Calculated properties

Crystal, Space group, Case, Method, Cell volume per atom [A^3/atom], measured
Ca4GeBr4, #215, -, PET-OMat-S (machine-learned potential), 36.2, -
SnGe, #194, -, GGA-PBEsol, 23.5, -
In2S3, R-3m, -, optB88-vdW, 23.3, In2S3 (R-3c): volume = 21.83 Å³/atom (diffraction)
Al3As2Sb, #156, uniaxially strained by +0.75% along [0001], r2SCAN+D3(BJ), 24.8, -
Ta2O5 (ditantalum pentoxide), #59, -, GGA-PBEsol, 13.8, Ta2O5 (Pmmm): volume = 12.73 Å³/atom (diffraction)
PtNiGe2, #26, -, GGA-PBE, 15.3, -
weberite Na2CuCrF7, -, -, PBE+U, 13.1, -
VSSe, #187, nonmagnetic calculation, DFT-LDA, 17.2, -